Crystal	Symmetry	System	Theory	Remark	Calculated band gap [eV]	experiment
monoclinic manganese cadmium vanadium oxide MnCdV<sub>2</sub>O<sub>7</sub>	C2, No. 5	-	PBEsol+U	not the ground state; doubtful: the result may owe much to the strain of another method's geometry	0.7	-
tetragonal LaSbTe	P4/nmm, No. 129	(100) face, 8.7 Å film	DFT-PBEsol	doubtful: the gap is so narrow that the bands may be crossed or inverted	0.1	-
trigonal Ge<sub>2</sub>Sb<sub>2</sub>Se<sub>5</sub>	P-3m1, No. 164	-	HSE06@PBE	-	0.5	-
cubic perovskite BTO	-	-	DFT-r2SCAN	-	2.1	band gap = 3.41 eV (thermal gap from high-temperature equilibrium conductivity (above 600 C), conductivity minimum vs PO2)
monoclinic gallium aluminum oxide GaAlO<sub>3</sub>	Cc, No. 9	(010) face, 8.4 Å film	DFT-PBEsol	-	3.1	GaAlO3 (alloy, R-3c): band gap = 6.45 eV (film, XPS energy-loss onset)
ZnWO4	P2/c	(010) surface, 17.5 Å film	HSE06@PBE	-	4.8	-
tetragonal hafnia	P4<sub>2</sub>/nmc, No. 137	(100) face, 8.9 Å film	HSE06@PBE	-	4.9	bulk HfO2 (phase not stated): band gap = 5.8 eV (approximate)
MnP-type FeP	Pnma	-	DFT-PBEsol	not the ground state	0.0	-
tetragonal palladium diarsenide	I4/mmm, No. 139	sheet, 5 layers	r²SCAN+rVV10	-	0.0	-
Al2TaNbO8	Cm	-	WC	-	3.1	-
rhombohedral TaNbFe<sub>4</sub>Al<sub>2</sub> intermetallic	R-3m, No. 166	(11-20) face, 4.2 Å film	DFT-PBE	doubtful	0.0	-
cubic mercury lead sulfide HgPb<sub>3</sub>S<sub>4</sub>	Pm-3m, No. 221	-	DFT-PBE	-	0.0	-